Formula, Space group, System, Method, Remark, Result, experimental value
wurtzite CdSe, -, "+2% biaxial strain in the (10-10) plane, other dimensions held", HSE06, -, "theoretical smallest direct gap 1.380 eV; energy relative to the unstrained cell 7.741 meV/atom; mean in-plane stress, positive in tension 2.066 GPa", "unstrained CdSe (hexagonal, P63mc): band gap = 1.74 eV"
Bi2S3, R-3m, -, r2SCAN+D3(BJ), -, volume 26.1 Å³/atom, Bi2S3 (Pnma): volume = 25.11 Å³/atom (diffraction)
Cs4AuHCl2, P2/m, -, PBEsol+D3, -, volume 39.7 Å³/atom, -
cubic CaF2, -, "+2% uniaxial strain along [110], other dimensions held", r2SCAN+D4, -, theoretical band gap 7.91 eV, "unstrained CaF2 (fluorite, Fm-3m): band gap = 12.0 eV"
Ti3In, I4/mmm, +2% uniaxial strain along [001], PBEsol, -, "density of states within about 0.2 eV of the Fermi level 0.959 states/eV per atom; mean Fermi velocity 2.430 10⁵ m/s; energy relative to the unstrained cell 2.855 meV/atom; uniaxial stress, positive in tension 2.515 GPa", -
AgCuIn2, Amm2, -, PBEsol, -, volume 18.7 Å³/atom, -
MgHfSe3, R-3, -, r2SCAN, -, static dielectric constant 23.1, -
RbKAu2SeS, Amm2, -1% biaxial strain in the (001) plane, rev-vdW-DF2, -, theoretical smallest direct gap 2.022 eV, -
ScZn2, P6/mmm, -3% biaxial strain in the (0001) plane, r2SCAN, -, lattice constant a 4.178 Å; lattice constant c 3.269 Å; density 5.905 g/cm³; mean distance to the nearest neighbour 2.579 Å; shortest distance from Zn to its first shell of neighbours 2.412 Å; longest distance from Zn to its first shell of neighbours 2.412 Å, -
Ba4As5P7, P1, -, TASK, doubtful, mean electron effective mass 0.71 m_e, -
RbIBr2, R-3m, -, PBEsol+D4, -, hole mass (harmonic mean over directions) 1.106 m_e; shear modulus (Hill average) 5.47 GPa; Young's modulus (Hill average) 14.39 GPa; elastic constant C11 21.85 GPa; elastic constant C12 11.08 GPa, -
HfWAu8, Cmmm, -, r2SCAN, without LO-TO splitting, highest zone-center phonon frequency 165 cm-1, -
Si, C2/m, +3% biaxial strain in the (001) plane, HSE06, -, theoretical smallest direct gap 0.739 eV, "unstrained Si (phase not stated): smallest direct gap = 3.4 eV (4.2 K, at the Γ point)"
YSc3In2N6, P3m1, +3% biaxial strain in the (10-10) plane, r2SCAN, -, lowest optical phonon at the zone centre (negative if imaginary) 62.56 cm⁻¹, -
La4Ti3O12, R-3, "+2.25% biaxial strain in the (0001) plane, other dimensions held", HSE06, -, theoretical smallest direct gap 4.439 eV, "unstrained La4Ti3O12 (R-3): band gap = 3.9 eV (powder, diffuse reflectance)"
BaBiAsO6, P312, -, HSE06, -, mean electron effective mass 0.50 m_e, -